First-principles data

Calculations on Na5MgSnSb (space group Pmmn, no. 59) with r2SCAN+rVV10 with independent particles and r2SCAN+rVV10's gap, where absorption reaches 1 per μm yield an absorption onset (α = 1 μm⁻¹) of 0.76 eV.
With r2SCAN+rVV10, we obtain for Cu4Te4I (space group Immm) a formation enthalpy of -0.07 eV per atom.
Calculations on YCuSn (space group P63mc) with GGA-PBEsol yield an electron-phonon-coupling-weighted log-average phonon energy of 14.7 meV and a twice the first moment of the Eliashberg function α²F(ω) of 22 meV².
With r²SCAN, we obtain for Th3Cd2C (space group P4_132, no. 213) a √⟨v_F²⟩ of 1.66 10⁵ m/s.
With r²SCAN, we obtain for Tl2Te3 (space group Pnma) an atomic volume of 36.1 Å3/atom. Experimentally, Tl2Te3 (Cc) has a volume of 32.91 Å³/atom (diffraction).
Calculations on KAuC3 (space group P-3m1, no. 164) with r2SCAN+rVV10 yield a smallest principal value of ħω_p of 0.66 eV, a flat-surface absorptance averaged over the solar spectrum of 57 %, a plasmonic quality factor −ε_1/ε_2 at 633 nm of 0.00 and a reflectivity R(λ = 633 nm) of 38 %.
Calculations on SbAsO4 (space group C2/c) with r2SCAN+D4 yield a computed minimum direct band gap of 2.81 eV.
Calculations on NbO2F (space group P4/mmm) with r²SCAN yield a magnetization M of 0.00 Bohr magnetons per atom.
With the Bethe-Salpeter equation for an X-ray absorption spectrum (on r2SCAN's bands), we obtain for (HF)3(NF3) (space group P2_1, no. 4) a N K-edge XANES first-peak cross section (BSE) of 25.259 Mb.
Calculations on CsLaHg2Zn2 (space group P-3m1, no. 164) with r²SCAN yield a mass per unit volume of 7.18 g/cm^3, a cohesive energy E_c of 1.71 eV per atom and a total DOS at the Fermi energy of 0.781 per eV per atom.
Calculations on YAuSn (space group P6_3mc, no. 186) with r²SCAN yield an electron-phonon resistivity at 300 K of 49.7 μΩ cm.
With r2SCAN+rVV10, we obtain for Cs2TeI4 (space group P4/mmm, no. 123) a formation enthalpy of -1.07 eV per atom.
With r2SCAN+rVV10, for one domain at 0 K, we obtain for LiSm3SiS7 (space group P6_3, no. 173) an absolute value of the piezoelectric charge constant d_33 along the c axis of 20.8 pC/N.
Calculations on Ni2RuBe2 (space group I4/mmm, no. 139) with r²SCAN yield a transport spin polarization (negative if minority spins dominate) of 2 %, a minimum directional plasma frequency of 4.47 eV, a plasma frequency maximized over polarization directions of 6.99 eV, a resistivity × mean free path (ρλ) of 6.2 10⁻¹⁶ Ω m², a ρλ along the best axis of 4.8 10⁻¹⁶ Ω m² and a resistivity–mean free path product along the least favorable axis of 14.3 10⁻¹⁶ Ω m².
Calculations on chalcopyrite silver selenogallate (space group I-42d, no. 122) with HSE yield a computed bandgap of 1.40 eV. Experiment gives it a band gap of 1.8 eV.
Calculations on CsHfIO6 (space group Imma, no. 74) with r2SCAN+rVV10 yield an atomic volume of 15.8 Å3/atom.
With r²SCAN, we obtain for NaMn2As2 (space group I4/mmm, no. 139) a formation enthalpy of -0.55 eV per atom.
With HSE, we obtain for SnSO4 (tin(II) sulfate) (space group C2/c, no. 15) a computed bandgap of 4.79 eV.
Calculations on Tc6Sn2Sb3As9 (space group C2, no. 5) with HSE yield a computed minimum direct band gap of 1.14 eV and a computed fundamental gap including spin–orbit effects of 1.05 eV.
With GGA-PBEsol, we obtain for Ni2Ga3 (space group P-3m1, no. 164) an electron-phonon resistivity at 300 K of 7.3 μΩ cm.
Calculations on LiGaTeS (space group I2_12_12_1, no. 24) with r²SCAN yield an atomic volume of 24.5 Å3/atom.
Calculations on La3CuGeO7 (space group P6_3, no. 173) with r2SCAN, for one domain at 0 K yield an absolute value of the piezoelectric charge constant d_33 along the c axis of 11.5 pC/N.
With an optimally tuned hybrid (PBE-based), we obtain for GeWO4 (space group C2/c, no. 15) a tuned fraction of short-range exact exchange of 22.4 % and a Wannier spread Ω of the orbital used for tuning of 1.20 Å².
With r²SCAN, we obtain for Bi2O3 (bismuth sesquioxide) (space group P-3m1, no. 164) a magnetization M of 0.00 Bohr magnetons per atom.
Calculations on ZnAs2 (zinc diarsenide) (space group I4_122, no. 98) (temperature: 300) with Boltzmann equation in PET-MAD, on a structure that the potential relaxed and DFT didn't yield a wave-like tunneling fraction of κ_L at 300 K from the Boltzmann transport equation with a machine learning potential of 3 %, a relative contribution of four-phonon processes to the scattering of heat-carrying modes at 300 K, from the Boltzmann transport equation with a machine-learned potential of 8 % and a thermal-conductivity-weighted median phonon mean free path at 300 K from the BTE with a machine-learning interatomic potential of 53.1 nm.
With r²SCAN, we obtain for Sc6Pb5 (space group Ibam, no. 72) a mass per unit volume of 8.03 g/cm^3, a ΔE vs. competing phases of -4 meV/atom, a cohesive energy E_c of 4.04 eV per atom and a total DOS at the Fermi energy of 0.62 per eV per atom.
With r2SCAN+D4, we obtain for ZrTiS4 (space group P2/m, no. 10) a magnetization M of 0.00 Bohr magnetons per atom.
Calculations on ZrBeB (space group Immm, no. 71) with isotropic Eliashberg theory in PBEsol yield a superconducting T_c within the isotropic approximation to Eliashberg theory of 0.5 K.
Calculations on Li2Al (space group Cmcm) with linear response in PBEsol yield an electron-phonon coupling parameter λ_el-ph of 0.33.
With r²SCAN, we obtain for CsCuHfS3 (space group Cmcm) a total (electronic + ionic) dielectric constant of 28.8.
Calculations on KI3Cl2 (space group C2, no. 5) with r2SCAN+rVV10 yield a mass per unit volume of 3.72 g/cm^3 and a cohesive energy E_c of 2.17 eV per atom.
Calculations on ThHf2 (space group P6/mmm, no. 191) with r²SCAN yield a mass per unit volume of 12.44 g/cm^3, a ΔE vs. competing phases of 191 meV/atom, a cohesive energy E_c of 6.03 eV per atom and a total DOS at the Fermi energy of 0.85 per eV per atom.